Calculated properties

## hexagonal Cd2Ag3Ba(10-10) (P6/mmm, hexagonal)
r2SCAN results
WF: 2.59 eV

## Zr6RhTe2 (P-62m), (10-10) surface
r2SCAN results
WF: 3.68 eV

## Mg3RhSn (Cmcm), (170) surface
r2SCAN results
WF: 3.73 eV

## monoclinic Hf5MgN6(131) (C2/m, monoclinic)
r2SCAN results
WF: 1.94 eV

## Sc2Au2Sn (P4/mbm), (111) surface
r2SCAN results
WF: 3.82 eV

## orthorhombic RhNbGe(210) (Pnma, orthorhombic)
r2SCAN results
WF: 4.59 eV

## tetragonal AlTh2(312) (I4/mcm, tetragonal)
r2SCAN+rVV10 results
WF: 3.41 eV

## orthorhombic Lu3BC3(100) (Cmcm, orthorhombic)
r2SCAN results
WF: 3.39 eV

## hexagonal Ta2Hf3Ge3(10-12) (P63/mcm, hexagonal)
PBEsol results
WF: 4.20 eV

## orthorhombic Ti3Hf2Ge4(101) (Pnma, orthorhombic)
r2SCAN results
WF: 4.04 eV

## orthorhombic GaZrGe(131) (Cmcm, orthorhombic)
r2SCAN results
WF: 3.92 eV

## monoclinic TaFeTe2(100) (P21/c, monoclinic)
r2SCAN+rVV10 results
WF: 4.37 eV

## rhombohedral GdBaO2(10-14) (R-3m, rhombohedral)
r2SCAN+rVV10 results
WF: 2.76 eV

## orthorhombic NiNbSi(210) (Pnma, orthorhombic), NM calculation
r2SCAN results
WF: 4.60 eV

## hexagonal IrSc6Sb2(10-10) (P-62m, hexagonal)
r2SCAN+rVV10 results
WF: 3.36 eV

## B2 AlNi(221), NM calculation
r2SCAN results
WF: 4.61 eV
expt.: AlNi (CsCl structure (B2), Pm-3m): work function 4.81 eV ((110) face, photoemission low-energy cutoff)

## hexagonal Y2CTe(10-12) (P63/mmc, hexagonal)
r2SCAN results
WF: 2.71 eV

## tetragonal SnAg2Lu2(211) (P4/mbm, tetragonal)
r2SCAN results
WF: 3.87 eV

## monoclinic Zn2Ba3P4(11-2) (C2/m, monoclinic)
r2SCAN results
WF: 3.45 eV

## cubic Ge(111) (Fm-3m, cubic)
r2SCAN results
WF: 4.10 eV
expt.: Ge (Fd-3m): work function 4.8 eV (single crystal, (111) face, 300 K, cleaved surface, photoelectric)

## tetragonal Zr3Si2(100) (P4/mbm, tetragonal)
r2SCAN+rVV10 results
WF: 3.71 eV

## orthorhombic AlYGe(130) (Cmcm, orthorhombic)
r2SCAN results
WF: 3.95 eV

## monoclinic RuNi2Sc8(201) (C2/m, monoclinic), NM calculation
r2SCAN results
WF: 2.88 eV

## tetragonal V5Si3(213) (I4/mcm, tetragonal)
r2SCAN results
WF: 4.38 eV

## orthorhombic Zn3Co2Hf3(010) (Cmcm, orthorhombic)
r2SCAN results
WF: 3.74 eV

## orthorhombic Pd4GeSb(001) (Pnma, orthorhombic)
RPBE results
WF: 4.46 eV

## antiperovskite InSc3N(110)
r2SCAN results
WF: 2.80 eV

## Sr4In2N (I41/amd), (100) surface
r2SCAN results
WF: 2.77 eV

## tetragonal Al5Co2Ta(114) (I4/mmm, tetragonal), NM calculation
r2SCAN results
WF: 4.69 eV

## trigonal Ti9O2N4(10-12) (P-3c1, trigonal)
r2SCAN results
WF: 3.07 eV

## hexagonal Ni3Ta2Ge(10-10) (P63/mmc, hexagonal)
r2SCAN results
WF: 4.84 eV

## trigonal Zn2GdLiGe2(01-12) (P-3m1, trigonal)
r2SCAN results
WF: 4.01 eV